1. Cd₂CuP₂O₈(001) surface (#2), 13.0-Å-thick slab: HSE06 largest on-site spin moment 0.769 μ_B
2. FrK2CrO4 (I-42m), (100) surface, 6.4 Å film: HSE06 largest on-site spin moment 0.824 μ_B
3. MgLa2IrO6 (P21/c): HSE06 largest on-site spin moment 0.585 μ_B; vs expt.: ordered moment = 0.6 μB (for Ir, new refinement of earlier neutron powder data)
4. ScAlNb₂O₈ (scandium aluminum niobium oxide) (#8), V_O⁰ (site 3 of 8), 36 atoms/cell: revPBE0 (remark: doubtful: the result may have an error that comes from the set-up or the analysis) largest on-site spin moment 0.636 μ_B
5. cotunnite-type MnF₂(001) surface, 13.7-Å-thick slab: HSE06 (remark: not the ground state) largest on-site spin moment 4.426 μ_B
6. post-perovskite CaIrO₃(110) surface, 6.0-Å-thick slab: HSE06 (remark: doubtful) largest on-site spin moment 0.503 μ_B
7. K₃NaP₂O₆F₂ (#164), Fᵢ⁰, 42 atoms/cell: BEEF-vdW largest on-site spin moment 0.096 μ_B
8. ZnVO₃ (zinc vanadium oxide) (#62), (001) surface, 10.1-Å-thick slab: HSEsol largest on-site spin moment 0.932 μ_B
9. GdAlO₃ perovskite(100) surface, 8.0-Å-thick slab: HSE06 largest on-site spin moment 6.934 μ_B
10. NbOBrI2 (C2), neutral Br vacancy, 30-atom cell: HSE06+D3(BJ) (remark: doubtful: differences from other cells or methods may come from unequal k-meshes, smearings or other settings) largest on-site spin moment 0.379 μ_B
11. ZrTiMoO6 (P1): vdW-DF largest on-site spin moment 1.391 μ_B
12. rock-salt NpS: HISS largest on-site spin moment 3.006 μ_B; vs expt.: ordered moment = 0.9 μB (for Np)
13. CrAg₃S₄ (chromium silver sulfide) (#121), V_Cr⁰, 32 atoms/cell: HISS largest on-site spin moment 2.180 μ_B
14. CrCl₃ (chromium chloride), 2D form: LDA largest on-site spin moment 2.767 μ_B
15. MgCr3Fe2O8 (R3m), neutral Fe vacancy (4-fold site), 28-atom cell: HSE06 largest on-site spin moment 4.192 μ_B
16. Cd₂HgS₂Te (#119), Bi_Te, 1/5 substitution: DD-r2SCANH largest on-site spin moment 0.514 μ_B
17. Mn₂ZrWO₈ (manganese zirconium tungsten oxide) (#65): r2SCAN+rVV10 (remark: not the ground state) largest on-site spin moment 3.458 μ_B
18. CaEuPBr (#10): MS-PBEl largest on-site spin moment 6.599 μ_B
19. Y₂C₃N₆ (#167), Ti_Y, 1/8 substitution: r2SCAN (remark: doubtful: the run may have ended in a false, metastable or unconverged electronic or spin state) largest on-site spin moment 0.775 μ_B
20. Li₂FeBr₄ (lithium iron bromide) (#65), V_Br⁰ (4-fold site), 28 atoms/cell: r2SCAN (remark: doubtful: the run may have ended in a false, metastable or unconverged electronic or spin state) largest on-site spin moment 3.516 μ_B
21. UTi₂O₆ (uranium titanium oxide) (#12): PBEsol+U largest on-site spin moment 1.623 μ_B
22. Ba₃VO₆ (barium vanadium oxide) (#36), Cs_Ba (7-fold site), Cs doping level: 16.7%: r2SCAN+D3(BJ) largest on-site spin moment 0.711 μ_B
23. Na₂AuCoO₄ (sodium gold cobalt oxide) (#38), (010) surface, 9.0-Å-thick slab: HISS (remark: not the ground state) largest on-site spin moment 1.788 μ_B
24. Fe-Pd-Ni compound Fe₆PdNi₅ (#65): HSE03 largest on-site spin moment 3.241 μ_B
25. Rb₂RuCl₅Br(100) surface (#107), 14.1-Å-thick slab: HSE06 largest on-site spin moment 1.560 μ_B
26. MnPt2Se6 (C2/m), sheet, 1 layer: rVV10 largest on-site spin moment 3.038 μ_B
27. Cs2NpBr6 (Fm-3m): PBEsol largest on-site spin moment 3.016 μ_B
28. RbKMnF6 (F-43m): HSE06 largest on-site spin moment 2.659 μ_B
29. Ba2UMnS6 (Fm-3m): r2SCAN largest on-site spin moment 4.160 μ_B, ν_VRH 0.295, polycrystalline longitudinal sound velocity 4.471 km/s, vt (polycrystal) 2.412 km/s, θD^el 274.1 K
30. CuSiO₃ (#51): LDA+U+SOC (remark: not the ground state) largest on-site spin moment 0.678 μ_B, maximum absolute m_orb over all atomic sites 0.046 μ_B
31. KGeVCl₆(11-20) surface (#149), 6.5-Å-thick slab: LDA largest on-site spin moment 1.741 μ_B
32. Sr₂MnTeO₆(100) surface (#87), 11.2-Å-thick slab: PBEsol (remark: not the ground state) largest on-site spin moment 3.132 μ_B